DFT results

1. RbVP2O7 (P2_1/c): r2SCAN+U atomic volume 13.7 Å3/atom; vs measured: volume = 13.61 Å³/atom (diffraction)
2. BiAlIrO6 (P-31c): r²SCAN atomic volume 12.1 Å3/atom
3. tetragonal NaNbO3 (P4/mbm): r²SCAN atomic volume 11.9 Å3/atom; vs measured: NaNbO3 (Pbcm): volume = 11.88 Å³/atom (diffraction)
4. K2PmBiSe4 (P2/m): r2SCAN+rVV10 atomic volume 30.0 Å3/atom
5. SrCo2C2 (I4/mmm): r²SCAN atomic volume 12.2 Å3/atom
6. Tl2BaMoCl8 (P2/m): r2SCAN+U+rVV10 atomic volume 29.9 Å3/atom
7. NaBiMgBr6 (P-31c): r2SCAN+rVV10 atomic volume 30.4 Å3/atom
8. Li2Pd4HgGe (R-3m): r²SCAN atomic volume 14.7 Å3/atom
9. Pb4RhSb3O13 (R3m): r²SCAN atomic volume 13.8 Å3/atom
10. TiPtZn (Cmcm): r²SCAN atomic volume 15.3 Å3/atom
11. Zr5Si2Bi2 (Cmce): r²SCAN atomic volume 21.6 Å3/atom
12. NiPd8Ag2 (C2/m): r²SCAN atomic volume 15.1 Å3/atom
13. HfTa5C4 (C2/m): r²SCAN atomic volume 13.1 Å3/atom
14. LaScZn2 (Fm-3m): r²SCAN atomic volume 22.8 Å3/atom
15. Co2MnIn (P4/mmm): r²SCAN atomic volume 13.5 Å3/atom
16. C3H4N6O2 (P2_1/c): r2SCAN+rVV10 atomic volume 9.5 Å3/atom; vs measured: volume = 10.23 Å³/atom (295 K, diffraction)
17. K2MnU2Te6 (C2/m): r2SCAN+rVV10 atomic volume 36.7 Å3/atom
18. Eu3Gd(PO4)4 (Cm): r²SCAN atomic volume 12.6 Å3/atom
19. AgSnIrS3 (Cmcm): r²SCAN atomic volume 21.1 Å3/atom
20. K2PaIr3O12 (C2): r²SCAN atomic volume 15.6 Å3/atom
21. TlSb5S8 (Pc): r2SCAN+rVV10 atomic volume 25.7 Å3/atom; vs measured: volume = 25.42 Å³/atom (diffraction)
22. La2IrPdAu (P4/nmm): r²SCAN atomic volume 24.2 Å3/atom
23. Sr2Bi (I4/mmm): r2SCAN+rVV10 atomic volume 38.7 Å3/atom; vs measured: volume = 36.98 Å³/atom (diffraction)
24. Na2HAsO4 (P2_1): r²SCAN atomic volume 12.4 Å3/atom
25. Na3Sc3TiS8 (R-3m): r²SCAN atomic volume 20.9 Å3/atom
26. C16H22Cl6F2N2Sn (P-1): r2SCAN+rVV10 atomic volume 11.2 Å3/atom; vs measured: volume = 11.93 Å³/atom (293 K, diffraction)
27. GeSi64 (P-43m): r²SCAN atomic volume 20.0 Å3/atom
28. Ti3Ru (Immm): r²SCAN atomic volume 15.7 Å3/atom
29. KCu2TcBr8 (P-1): r2SCAN+rVV10 atomic volume 28.7 Å3/atom
30. CrNi2 (C2/m): r²SCAN atomic volume 11.2 Å3/atom
31. C11H12N2O4S (P-1): r2SCAN+rVV10 atomic volume 9.0 Å3/atom
32. SrCu(SO4)2 (P-1): r2SCAN+U atomic volume 11.8 Å3/atom